DFT results

| Compound | Symmetry | System | measured | Method | Remark | Result |
|---|---|---|---|---|---|---|
| Ac4Ir6O19 | No. 197 | - | - | r²SCAN | - | largest atomic magnetic moment 0.60 Bohr magnetons; magnetization 0.00 T; E(lowest non-FM order) − E(FM) -5 meV per magnetic atom |
| Ca2MgO3(10-12) slab | No. 164 | - | - | r²SCAN | - | E_surf 0.76 J m-2 |
| NdZnSbO | P4/nmm | - | - | r²SCAN | 4f moments left out | net magnetic moment μ 0.00 μ_B/atom |
| C2N2Se | No. 64 | - | C2N2Se (Pbca): volume 18.94 Å³/atom (200 K, diffraction) | r2SCAN+rVV10 | - | V/N 20.2 A^3/atom |
| Hg15Cd16OsO16Se16 | No. 1 | - | - | r²SCAN | - | bulk modulus 57 GPa |
| Cu2ZnGeTe3S | No. 8 | - | - | r2SCAN+rVV10 | - | G-modulus 28 GPa; Young modulus 74 GPa |
| Gd2Si2O7 | No. 14 | neutral O-site vacancy, O-rich | - | r²SCAN | - | E_form 5.70 eV |
| wolframite-type MgWO4 | P2/c | - | band gap 4.06 eV (wolframite, direct, optical absorption), band gap 4.95 eV (77 K, excitation threshold of thermally stimulated luminescence) | HSE | - | computed direct gap Eg^dir 4.94 eV; computed SOC-corrected band gap 4.86 eV |
| LuAg2 | I4/mmm | (112) surface | - | r²SCAN | - | E_surf 1.27 J m-2 |
| FeIn8Ga7Sb16 | No. 121 | pH: 7 | - | a Pourbaix diagram (r2SCAN+rVV10, with tabulated energies of ions and oxides) | - | aqueous decomposition free energy ΔG_pbx at 1.23 V and pH 7 4.68 eV/atom; mole fraction of constituent elements other than O and H leached or evolved as gas at 1.23 V, pH 7 0.00 %; volume of oxygen-bearing solid decomposition products relative to the original volume at 1.23 V and pH 7 1.1 |
| Dy5Zn3 | No. 123 | - | - | r²SCAN | 4f moments left out; the magnetic order is undecided | net magnetic moment μ 0.17 μ_B/atom |
| FeSn3 | Cmce | - | - | r²SCAN | - | mean energy for a set of vacant lattice sites 0.71 eV |
| Pr3Ni(010) slab | No. 62 | - | - | r²SCAN | on (010), with the saddle 0.76 eV below the gas | r2SCAN E_act for surface dissociation of H2O (gas-phase initial state) 0.00 eV |
| KZnSb | No. 129 | - | - | HSE | - | computed bandgap energy 0.00 eV |
| TlSb15Br48(130) slab | No. 8 | - | - | r2SCAN+rVV10 | - | E_surf 0.16 J m-2 |
| Nb10Ge7 | No. 162 | - | - | r²SCAN | - | formation energy per atom -0.52 eV/atom |
| La2CoPtO6 | P21/c | - | - | r2SCAN+U | - | bulk modulus 168 GPa |
| Al2HfO5 | No. 63 | F at an interstitial site | - | r2SCAN, against HSE06's band edges | - | donor ionisation energy (EC − ED) 5.26 eV; acceptor level above the VBM 1.55 eV; deepest defect level measured from the nearest band edge 1.55 eV |
| Zn3SeS2 | No. 9 | - | - | HSE | - | net magnetic moment μ 0.00 μ_B/atom |
| Ag2HgGeTe3Se | No. 8 | - | - | r2SCAN+rVV10 | - | mass density 6.60 g/cm3; E_compound − E_competing phases 27 meV/atom; cohesive energy 2.79 eV/atom |
| orthorhombic MgGeN2 | No. 33 | - | MgGeN2 (Pna21): band gap 4.28 eV (film, optical transmittance) | DD-RSH-CAM | - | bandgap calculated with the DD-RSH-CAM functional 4.89 eV |
| Ag4CdSi2S7 | No. 9 | - | - | HSE | - | computed direct gap Eg^dir 2.69 eV; computed SOC-corrected band gap 2.37 eV |
| AgIn16Ga15Sb32 | No. 119 | - | - | r2SCAN+rVV10 | - | bulk modulus 50 GPa |
| GeNb3Te6 | Pnma | (010) surface | - | r2SCAN+D4 | - | E_surf 0.15 J m-2 |
| olivine LiCoAsO4 | - | - | - | r2SCAN+U | - | G-modulus 48 GPa; Young modulus 123 GPa |
| Ca10AlTi8TaSi10O50 | No. 2 | - | - | r2SCAN+U | - | net magnetic moment μ 0.00 μ_B/atom |
| Ni2Mn3O8 | No. 166 | - | - | r2SCAN+U | - | net magnetic moment μ 0.69 μ_B/atom |
| CoCd4In7Sn4As16(112) slab | No. 82 | - | - | r2SCAN+rVV10 | - | E_surf 0.84 J m-2 |
| Ag3TeS | No. 14 | - | - | a search for surface states (r2SCAN+rVV10) | may differ on a face or cut of like energy; a narrow gap among heavy atoms, without spin-orbit coupling | computed total in-gap energy width of surface states 0.41 eV |
| C6H10O2N2·H2O | No. 2 | - | - | r2SCAN+rVV10 | - | G-modulus 6 GPa; Young modulus 17 GPa |
| Pd15AuSb4 | P4/mmm | - | - | r²SCAN | - | mass density 11.74 g/cm3; E_compound − E_competing phases 28 meV/atom; cohesive energy 4.09 eV/atom; DOS(EF) 0.33 per eV per atom |
| Li4C3 | C2/m | (100) surface | - | r²SCAN | - | E_surf 0.77 J m-2 |